Crystal, Space group, Case, Theory, Atomic volume [Å³/atom], observed
Ca1 Fe1 Ge2 Mn1, "I-4m2, No. 119", -, PBEsol, 16, -
Si2GeC, Cm, -, LAK, 14, -
Ba1 O8 V2 Zr1, "P-3m1, No. 164", -, BEEF-vdW, 17, -
Ag1 Au3, "Pmm2, No. 25", -, PET-MAD-S 1.6 (machine-learned potential), 18, -
F4 In2 K1 Tl1, "Pm, No. 6", -, r²SCAN, 20, -
Ag2 Ga1 Lu1 S4, "I-4, No. 82", -, r²SCAN, 24, -
ZrCu2Cd, Fm-3m, -, r²SCAN, 16, -
Pt4Cu, I4/mmm, -, HSE12, 14, -
InB4N5, Imm2, at 3 GPa, PBEsol, 7, -
SrRuNi, Imma, -, vdW-DF3-opt1, 18, -
C, "R-3m, No. 166", +1.2% uniaxial strain along [0001], SCAN+rVV10, 9, "unstrained C (Fd-3m): volume 5.67 Å³/atom (303 K, diffraction)"
Ba1 Ni3 Zn2, "P6/mmm, No. 191", -, r²SCAN, 16, -